{"compound": "CoPdNi2", "space_group": "Pmm2, orthorhombic", "system": "ε_biax = -1.2% in the (010) plane", "method": "DFT-PBEsol", "magnetic moment [μ_B/atom]": 0.85}
{"compound": "Sc6InN7", "space_group": "R-3m, rhombohedral", "system": "ε_biax = +4.5% in the (0001) plane", "method": "DFT-PBEsol", "ΔE vs. the undeformed cell [meV per atom]": 62.03, "average in-plane normal stress (+ tensile, − compressive) [GPa]": 18.24}
{"compound": "MnFeNi2", "space_group": "Pmmm", "method": "MACE-MPA-0 (machine-learned potential)", "bulk modulus B0 [GPa]": 153}
{"compound": "ordered Sn0.5Ge0.5Bi2Se4", "system": "two-dimensional crystal, biaxially strained in plane by -1.2%", "method": "PET-OMAD-S (machine-learned potential)", "ΔE vs. the undeformed cell [meV per atom]": 1.630, "mean in-plane 2D stress (positive = tensile) [N/m]": -1.089}
{"compound": "V4MoCAs4", "space_group": "P3m1", "method": "DFT-PBE", "computed band gap [eV]": 0.00}
{"compound": "HfMoO5", "space_group": "C2/m, monoclinic", "system": "uniaxial strain ∥ [100]: -0.8%", "method": "DFT-PBEsol", "remark": "without LO-TO splitting", "ω_max(Γ) [cm⁻¹]": 953}
{"compound": "ordered Sn0.25Si0.5Ge0.25O2", "space_group": "P1, triclinic", "method": "DFT (r2SCAN)", "average volume per atom [Å³ per atom]": 15.2}
{"compound": "In2Ag3Bi2", "space_group": "C2/m, monoclinic", "method": "PET-OMat-S (machine-learned potential)", "arithmetic mean of the Voigt and Reuss shear moduli [GPa]": 9.20, "modulus of elasticity (Hill average) [GPa]": 26.02, "νH": 0.414, "polycrystalline longitudinal sound velocity [km s⁻¹]": 2.599, "aggregate shear-wave velocity VS [km s⁻¹]": 0.995, "θD from the mean sound velocity [K]": 115.2}
{"compound": "TaMoS4", "space_group": "Pm, monoclinic", "method": "PBE+D3(BJ)", "enthalpy of formation [eV per atom]": -1.10}
{"compound": "B2 NbRu", "space_group": "Pm-3m, cubic", "method": "RPBE", "density of states within about 0.2 eV of the Fermi energy [states/eV per atom]": 1.657, "⟨vF⟩ [10⁵ m/s]": 3.077}
{"compound": "RhAl3", "space_group": "R-3m, rhombohedral", "method": "PET-OMat-S (machine-learned potential)", "average volume per atom [Å³ per atom]": 15.4}
{"compound": "rhombohedral Sb", "space_group": "R-3m", "system": "-2.4% biaxial strain in the (0001) plane", "method": "PET-OMat-S (machine-learned potential)", "average volume per atom [Å³ per atom]": 31.3, "observed": "unstrained Sb (R-3m): volume 30.14 Å³/atom (diffraction)"}
{"compound": "Ba3ZrTi2O9", "space_group": "Amm2, orthorhombic", "method": "DFT (r2SCAN)", "average volume per atom [Å³ per atom]": 13.5}
{"compound": "14H-SiC", "method": "PET-MAD-S 1.6 (machine-learned potential)", "average volume per atom [Å³ per atom]": 10.4, "observed": "volume 10.35 Å³/atom (diffraction)"}
{"compound": "CsPbBr2Cl", "space_group": "P4/mmm, tetragonal", "system": "ε_biax = +1.6% in the (100) plane", "method": "DFT (r2SCAN)", "average volume per atom [Å³ per atom]": 41.3}
{"compound": "Sr2CuO3", "space_group": "Immm, orthorhombic", "system": "ε_biax = -2.4% in the (001) plane", "method": "PET-OMat-S (machine-learned potential)", "ΔE vs. the undeformed cell [meV per atom]": 9.862, "average in-plane normal stress (+ tensile, − compressive) [GPa]": -4.676}
{"compound": "Y2TaNbO8", "space_group": "C2", "system": "-0.75% uniaxial strain along [001]", "method": "DFT-PBEsol", "orientationally averaged effective hole mass (harmonic average) [m0]": 1.828, "ΔE vs. the undeformed cell [meV per atom]": 0.542, "uniaxial stress σ (positive in tension) [GPa]": -1.886}
{"compound": "Ge7Si", "space_group": "Pmn21", "method": "GFN1-xTB (tight binding)", "arithmetic mean of the Voigt and Reuss shear moduli [GPa]": 32.34, "modulus of elasticity (Hill average) [GPa]": 83.44, "νH": 0.290, "Vickers hardness (empirical model) [GPa]": 4.883, "polycrystalline longitudinal sound velocity [km s⁻¹]": 4.858, "aggregate shear-wave velocity VS [km s⁻¹]": 2.641}
{"compound": "KMnAs", "space_group": "P4/nmm", "method": "DFT-PBEsol", "enthalpy of formation [eV per atom]": -0.34}
{"compound": "BN", "space_group": "P-6m2, hexagonal", "system": "ε_biax = +4.5% in the (0001) plane", "method": "r2SCAN+rVV10", "remark": "doubtful", "average electron effective mass [m0]": 0.80}
{"compound": "B2 RuSi", "method": "PW91", "density of states within about 0.2 eV of the Fermi energy [states/eV per atom]": 0.133}
{"compound": "Ba3SiO", "space_group": "Pm-3m, cubic", "method": "DFT-PBEsol", "enthalpy of formation [eV per atom]": -1.20}
{"compound": "ordered Hg0.5Zn0.5S0.5Se0.5", "space_group": "R3m, rhombohedral", "method": "vdW-DF-cx", "average volume per atom [Å³ per atom]": 24.6}
{"compound": "ordered W0.5Mo0.5SSe", "space_group": "P3m1, trigonal", "system": "pressure: 0.5 GPa", "method": "WC", "orientationally averaged effective hole mass (harmonic average) [m0]": 0.767}
{"compound": "ordered Cs0.5Rb0.5SnI3", "space_group": "P4/mmm, tetragonal", "method": "PET-OMat-S (machine-learned potential)", "average volume per atom [Å³ per atom]": 49.7}
{"compound": "In3BN4", "space_group": "P3m1", "method": "GW (G0W0@PBEsol)", "computed smallest valence-to-conduction band gap at the same k-point [eV]": 0.736}
{"compound": "ordered InTe0.25Se0.5S0.25", "space_group": "P3m1, trigonal", "method": "PBE+D3(BJ)", "calculated density [g/cc]": 5.390, "⟨dNN⟩ [Å]": 2.680, "lattice parameter a [Å]": 4.074, "c-axis lattice parameter [Å]": 16.65, "average nearest-neighbor distance at the 4-coordinate In site [Å]": 2.710}
{"compound": "TiTa4VC4", "space_group": "C2/m, monoclinic", "method": "DFT (LDA)", "density of states within about 0.2 eV of the Fermi energy [states/eV per atom]": 0.256}
{"compound": "GaAl2P3", "space_group": "P3m1, trigonal", "system": "ε_biax = -2.4% in the (0001) plane", "method": "DFT (LDA)", "average volume per atom [Å³ per atom]": 19.2}
{"compound": "HfSnSi2O8", "space_group": "Pm, monoclinic", "system": "ε_biax = +1% in the (001) plane", "method": "DFT-PBEsol", "average volume per atom [Å³ per atom]": 10.1}
{"compound": "LaAuIn", "space_group": "P-62m, hexagonal", "system": "at the lattice parameters of LaRhIn", "method": "DFT-PBE", "density of states within about 0.2 eV of the Fermi energy [states/eV per atom]": 0.428}
{"compound": "Ti2Pt3S2Se8", "space_group": "P-3m1, trigonal", "method": "PBE+D3(BJ)", "calculated density [g/cc]": 7.546, "⟨dNN⟩ [Å]": 2.501, "lattice parameter a [Å]": 3.643, "c-axis lattice parameter [Å]": 26.35, "average nearest-neighbor distance at the 6-coordinate Ti site [Å]": 2.530}